Computed values

According to r²SCAN+rVV10, the (0001) surface plane of Er-Ag-Sn compound ErAgSn (P63mc) has a surface energy of 1.60 J/m².
At the r²SCAN level, the neutral oxygen vacancy in Co2GeIn2O8 (C2/m) (μ_O at the O-rich limit) shows a formation energy of 3.70 eV.
At the HSE06 level, Ag8GeS6 (Pna21) shows a volume of 20.6 Å³ per atom. Experiment gives Ag8GeS6 (Pna21) a volume of 19.99 Å³/atom (diffraction).
According to r²SCAN, the potassium tantalum oxide K9Ta10O30 (P-1) has a net magnetic moment of 0.02 μB per atom.